compound; space group; case; observed; functional; remark; result
Pd; -; -; a = 3.891 Å, density = 12 g/cm³ (at STP); PBE; -; "unit-cell edge length a 3.940 Å; ρ_calc 11.55 g/cm^3; average distance from each atom to its closest neighbor 2.786 Å"
rhombohedral Zr2CN; R-3m; +0.5% isotropic strain within the (0001) plane; -; PBEsol; -; "unit-cell edge length a 3.280 Å; c 15.95 Å; ρ_calc 6.989 g/cm^3; average distance from each atom to its closest neighbor 2.311 Å; shortest bond length from N to its first coordination sphere 2.319 Å; largest N–ligand distance in the first coordination shell 2.319 Å"
trigonal Sn3SeTe2; P-3m1; -; -; PBEsol; -; "unit-cell edge length a 4.373 Å; c 10.65 Å; ρ_calc 6.495 g/cm^3; average distance from each atom to its closest neighbor 3.065 Å; shortest bond length from Te to its first coordination sphere 3.133 Å; largest Te–ligand distance in the first coordination shell 3.135 Å"
Mn6RuPdN2; P4/mmm; +1.5% biaxial strain in the (001) plane; -; PBE; doubtful; "unit-cell edge length a 3.937 Å; c 7.711 Å; ρ_calc 7.854 g/cm^3; average distance from each atom to its closest neighbor 2.103 Å; shortest bond length from Mn to its first coordination sphere 1.924 Å; largest Mn–ligand distance in the first coordination shell 1.974 Å"
monoclinic NbTaAl2O8; Cm; +3.6% isotropic strain within the (001) plane; -; PBEsol; -; "unit-cell edge length a 12.59 Å; cell length b 3.911 Å; c 6.357 Å; ρ_calc 5.092 g/cm^3; average distance from each atom to its closest neighbor 1.875 Å; shortest bond length from Ta to its first coordination sphere 1.812 Å"
MgNi3O4; R-3m; -2.4% biaxial strain in the (11-20) plane; -; PBEsol; -; "unit-cell edge length a 5.783 Å; c 6.974 Å; ρ_calc 6.375 g/cm^3; average distance from each atom to its closest neighbor 2.018 Å; shortest bond length from Mg to its first coordination sphere 2.018 Å; largest Mg–ligand distance in the first coordination shell 2.067 Å"
Ni2Ge; P63/mmc; at 9 GPa; Ni2Ge (B8_1, P63/mmc) at ambient pressure: a = 3.934, c = 5.056 Å; PBEsol; -; "unit-cell edge length a 3.927 Å; c 4.930 Å; ρ_calc 9.586 g/cm^3; average distance from each atom to its closest neighbor 2.333 Å; shortest bond length from Ge to its first coordination sphere 2.267 Å; largest Ge–ligand distance in the first coordination shell 2.581 Å"
orthorhombic Y4EuGe2Si2; Cmce; -; -; PBE+U; -; "unit-cell edge length a 15.00 Å; cell length b 7.729 Å; c 7.675 Å"
A-type Y2O3; P-3m1; -; Y2O3 (bcc, Ia-3): density = 5.03 g/cm³; PBE; -; "unit-cell edge length a 3.668 Å; c 5.897 Å; ρ_calc 5.457 g/cm^3; average distance from each atom to its closest neighbor 2.279 Å; shortest bond length from Y to its first coordination sphere 2.204 Å; largest Y–ligand distance in the first coordination shell 2.580 Å"
NaLiAsPN4; I-4; -0.75% uniaxial strain along [001]; -; PBEsol; -; "unit-cell edge length a 4.959 Å; c 7.089 Å; ρ_calc 3.655 g/cm^3; average distance from each atom to its closest neighbor 1.821 Å; shortest bond length from N to its first coordination sphere 1.648 Å; largest N–ligand distance in the first coordination shell 1.810 Å"
rhombohedral AlInScYO6; R3; -; -; PBE; -; "unit-cell edge length a 5.413 Å; c 14.28 Å; ρ_calc 5.108 g/cm^3; average distance from each atom to its closest neighbor 2.024 Å; shortest bond length from O to its first coordination sphere 1.964 Å; largest O–ligand distance in the first coordination shell 2.392 Å"
rhombohedral SnSi7C8; R3m; -; -; PBEsol; -; "unit-cell edge length a 3.140 Å; c 61.85 Å; ρ_calc 3.880 g/cm^3; average distance from each atom to its closest neighbor 1.894 Å; shortest bond length from C to its first coordination sphere 1.841 Å; largest C–ligand distance in the first coordination shell 2.042 Å"